Computed values

Task: estimate the PBEsol+DMFT result for As1 Ni5 Si1 in P4/mmm (-0.5% axial strain in the [001] direction).
Answer: calculated VBM–CBM gap 0.00 eV

Q: What does HISS+SOC give for Ag2ZnSnS4 in Pc (+0.75% biaxial strain in the (001) plane)?
A: The calculated VBM–CBM gap is 2.42 eV.

Q: What does LDA give for As1 Au1 in Cmcm (constrained to the AuSb lattice)?
A: The calculated VBM–CBM gap is 0.00 eV.

Experiment gives Cu3SbSe4 (I-42m) a band gap of 0.31 eV.
Q: What does HSE give for Cu3SbSe4 in I-42m (remark: doubtful)?
A: The calculated VBM–CBM gap is 0.26 eV.